rVV10 gives 4H-GaSe ([1-100] axis strained uniaxially by +1%) a strain energy Es of 0.617 meV per atom and a uniaxial stress (tension positive) of 0.767 GPa.
SOGGA predicts that Cu2NiCa in R3m has a computed energy gap of 0.00 eV.
GGA-PBEsol predicts that ferroselite (FeSe2) (P = 4 GPa) (remark: without LO-TO splitting) has a highest phonon wavenumber at q = 0 (without LO–TO splitting) of 342 cm⁻¹.
SevenNet-0+D3(BJ) (machine-learned potential) predicts that Ga4Se3S in P6_3mc (+1.2% (0001) biaxial strain) (remark: without LO-TO splitting) has a highest phonon wavenumber at q = 0 (without LO–TO splitting) of 287 cm⁻¹. In experiments on unstrained Ga4Se3S (alloy, P-6m2), the highest zone-centre phonon is 324.9 cm⁻¹ (300 K, Raman scattering).